Computed values

## Rb3Ce3TiS8 (space group R-3m)
r2SCAN+rVV10 results
average volume per atom: 29.4 Å³ per atom

## Rh4Tb3Ge13 (space group Pm-3n, No. 223)
r2SCAN results
average volume per atom: 18.0 Å³ per atom

## Sn4AgPt3Y2 (space group P-4m2, No. 115)
r2SCAN results
average volume per atom: 22.0 Å³ per atom

## V2IrC (space group P63/mmc)
r2SCAN results
average volume per atom: 11.4 Å³ per atom

## Ni2Mg3Ca (space group P6/mmm, No. 191)
r2SCAN results
average volume per atom: 19.3 Å³ per atom

## Mn2CoPt9 (space group P4/mmm)
r2SCAN results
average volume per atom: 14.8 Å³ per atom

## KAs2 (space group C2/m, No. 12)
r2SCAN+rVV10 results
average volume per atom: 28.4 Å³ per atom

## GeAsP (space group P1, No. 1)
r2SCAN+rVV10 results
average volume per atom: 22.3 Å³ per atom

## HoHSe (space group P-6m2, No. 187)
r2SCAN results
average volume per atom: 16.2 Å³ per atom

## SnNp3Cs3Se8 (space group R-3m, No. 166)
r2SCAN+rVV10 results
average volume per atom: 34.9 Å³ per atom

## C10H24BrN2NaO5 (space group C2, No. 5)
r2SCAN+rVV10 results
average volume per atom: 8.4 Å³ per atom
expt.: volume 8.89 Å³/atom (293 K, diffraction)

## Rh2NiTi2 (space group Cmc2_1, No. 36)
r2SCAN results
average volume per atom: 14.1 Å³ per atom

## CuSr2F7 (space group C2/c, No. 15)
r2SCAN results
average volume per atom: 15.1 Å³ per atom

## PdAsSe (space group Pca2_1, No. 29)
r2SCAN results
average volume per atom: 19.3 Å³ per atom
expt.: PdAsSe (P213): volume 18.87 Å³/atom (diffraction)

## C12H6N4 (space group P-1, No. 2)
r2SCAN+rVV10 results
average volume per atom: 10.3 Å³ per atom
expt.: volume 10.86 Å³/atom (150 K, diffraction)

## Al4Zn3PtLa2 (space group P-4m2, No. 115)
r2SCAN results
average volume per atom: 19.8 Å³ per atom

## ZnBa2AsP (space group Pmmn, No. 59)
r2SCAN+rVV10 results
average volume per atom: 29.5 Å³ per atom

## TiAs2 (titanium diarsenide) (space group I4/mcm, No. 140)
r2SCAN results
average volume per atom: 17.4 Å³ per atom

## Rb4LiZn3F12 (space group Im-3m)
r2SCAN results
average volume per atom: 13.8 Å³ per atom

## SnZnPt (space group F-43m, No. 216)
r2SCAN results
average volume per atom: 19.5 Å³ per atom

## FeAcO3 (space group Pm-3m, No. 221)
r2SCAN+U results
average volume per atom: 12.6 Å³ per atom

## Pa3Ca5N8 (space group R-3m, No. 166)
r2SCAN results
average volume per atom: 15.3 Å³ per atom

## CoRh7 (space group Fm-3m)
r2SCAN results
average volume per atom: 13.5 Å³ per atom

## MnCuTlCl5 (space group C2/c, No. 15)
r2SCAN+U+rVV10 results
average volume per atom: 24.9 Å³ per atom

## TmNd3Tl4S8 (space group R-3m, No. 166)
r2SCAN+rVV10 results
average volume per atom: 27.0 Å³ per atom

## Sr2CaWO6 (space group C2/m)
r2SCAN results
average volume per atom: 13.9 Å³ per atom
expt.: Sr2CaWO6 (P21/c): volume 13.84 Å³/atom (293 K, diffraction)

## Ca2Ag2Sn (space group P4/mbm)
r2SCAN results
average volume per atom: 24.9 Å³ per atom

## ZnNpF6·3H2O (space group C2/c, No. 15)
r2SCAN results
average volume per atom: 9.7 Å³ per atom

## Al3Ga2Ba2 (space group C2/m, No. 12)
r2SCAN results
average volume per atom: 27.9 Å³ per atom

## AlInTi4 (space group C2/m, No. 12)
r2SCAN results
average volume per atom: 17.6 Å³ per atom

## AgPd2Sr5 (space group I4/mcm, No. 140)
r2SCAN results
average volume per atom: 33.1 Å³ per atom

## dolerophanite (copper oxysulfate)
r2SCAN results
average volume per atom: 11.9 Å³ per atom
expt.: volume 11.94 Å³/atom (diffraction)